{"formula": "InN4ScY2", "sg": "R-3m, rhombohedral", "xc": "SevenNet-l3i5 (machine-learned potential)", "K0 [GPa]": 174}
{"formula": "3R-tungsten disulfide", "case": "free-standing 2D crystal, 3-layer stack", "observed": "WS2 (R3m): optical gap = 2.0 eV (nanostructure, 1 layer, 295 K, photoluminescence)", "xc": "HSE06@PBE", "theoretical bandgap energy [eV]": 1.63}
{"formula": "SnGeSiN4", "sg": "P21/m", "case": "neutral Ge vacancy, 28-atom cell, from the pure elements", "xc": "r2SCAN meta-GGA", "remark": "doubtful: it includes the strain energy of another functional's geometry", "formation energy [eV]": 9.23}
{"formula": "4H-tin diselenide", "case": "free-standing 2D crystal, 1-layer slab", "xc": "CHGNet 0.3.0+D3(BJ) (machine-learned potential)", "energy of cleavage [J/m²]": 0.38}
{"formula": "Ge4Hf4Sc3Si4Zr", "sg": "Cm, monoclinic", "xc": "DFT (PBEsol)", "mean density of states in a window of roughly ±0.4 eV centred on EF [states/eV per atom]": 0.434, "energy relative to the composition-weighted average of HfZrSiGe and HfScSiGe in their Pmn21 forms [meV atom⁻¹]": 0.517}
{"formula": "calcium diazenide", "sg": "I4/mmm, tetragonal", "case": "(100) surface, 9.0 Å thick film", "xc": "DFT (PBE)", "theoretical bandgap energy [eV]": 0.00}
{"formula": "magnesium germanium nitride", "sg": "P3m1, trigonal", "case": "(11-20) surface, 6.4 Å thick film", "xc": "HSE06@PBE", "conduction band minimum below the vacuum level [eV]": 3.71}
{"formula": "ordered Sr0.5Ca0.5Te", "sg": "P4/mmm, tetragonal", "case": "(110) surface, 12.9 Å thick film", "xc": "DFT (PBEsol)", "IP [eV]": 4.58}
{"formula": "C15 Laves phase BaPd2", "observed": "a = 7.953 Å (powder)", "xc": "r2SCAN meta-GGA", "cell length a [Å]": 8.017}
{"formula": "LuO6ScY2", "sg": "Cm, monoclinic", "xc": "DFT-LDA", "remark": "doubtful", "harmonic mean of the directional hole effective masses [m0]": 1.330}
{"formula": "BiScSe2Te", "sg": "R3m, rhombohedral", "case": "free-standing 2D crystal, 2-layer stack", "xc": "PBE+D3(BJ)", "average nearest-neighbor distance [Å]": 2.834, "distance between the outermost atomic planes [Å]": 16.56, "average layer spacing d_avg [Å]": 9.709}
{"formula": "As2Co2Sr", "sg": "I4/mmm, tetragonal", "case": "(101) surface, 3.8 Å thick film", "xc": "DFT (PBE)", "average nearest-neighbor distance [Å]": 2.450, "film thickness (nucleus to nucleus) [Å]": 2.802, "shortest interatomic distance [Å]": 2.284}
{"formula": "CGa2O", "sg": "R3m, rhombohedral", "xc": "MACE-MPA-0 (machine-learned potential)", "elastic constant C44 [GPa]": 51.68}
{"formula": "1T-platinum diselenide", "case": "free-standing 2D crystal, 2-layer stack", "xc": "r2SCAN meta-GGA", "IP [eV]": 5.18}
{"formula": "zinc-blende gallium nitride", "case": "(110) surface, 6.4 Å thick film", "xc": "DFT (PBE)", "surface energy [J/m²]": 1.68}
{"formula": "Cd3MgO6Zn2", "sg": "Cm, monoclinic", "xc": "WC", "theoretical bandgap energy [eV]": 0.27}
{"formula": "C3GeSi3Sn", "sg": "P3m1, trigonal", "case": "neutral Si-site vacancy (V_Si) (next to 4 C), 32-atom simulation cell, with respect to the elemental phases", "xc": "r2SCAN meta-GGA", "remark": "doubtful", "formation energy [eV]": 4.21}
{"formula": "Sc5Al3N8", "sg": "Cmm2", "case": "neutral Sc vacancy (site 3 of 4), 32-atom cell", "xc": "DFT (PBEsol)", "mean outward NN displacement Δr around the defect [Å]": 0.083, "maximum change in position of a host atom [Å]": 0.123}
{"formula": "C3MoSi2", "sg": "P3m1, trigonal", "case": "In on the Si site (In_Si) (site 4 of 4), with 6.25% indium", "xc": "r2SCAN meta-GGA", "cell length a [Å]": 3.129, "c-axis length [Å]": 16.08, "⟨d⟩ from the doped site to its 4 NNs [Å]": 2.117, "atomic volume change ΔΩ/Ω0 [%]": 2.097}
{"formula": "Mo2W", "sg": "I4/mmm, tetragonal", "case": "(110) surface, 11.1 Å thick film", "xc": "DFT-LDA", "vacuum work function [eV]": 4.84}
{"formula": "α-gallium oxide", "case": "(0001) surface, 4.5 Å thick film", "observed": "Ga2O3 (C2/m): electron affinity = 4 eV (approximate)", "xc": "PBE+D3(BJ)", "conduction band minimum below the vacuum level [eV]": 3.92}
{"formula": "Al2AsGa2P3", "sg": "Pm, monoclinic", "case": "neutral As-site vacancy (V_As) (next to 4 Ga), 32-atom simulation cell, with respect to the elemental phases", "xc": "PBEsol+D3(BJ)", "remark": "doubtful: it includes the strain energy of another functional's geometry", "formation energy [eV]": 3.12}
{"formula": "Al3GaIn2N6", "sg": "Cm, monoclinic", "xc": "DFT (PBEsol)", "cell length a [Å]": 12.03, "lattice constant b [Å]": 3.245, "c-axis length [Å]": 7.714}
{"formula": "Sb3GaSe4Te2", "case": "neutral Sb vacancy (site 1 of 3) in a sheet, 20-atom cell", "xc": "DFT-LDA", "remark": "doubtful", "vacuum work function [eV]": 5.29}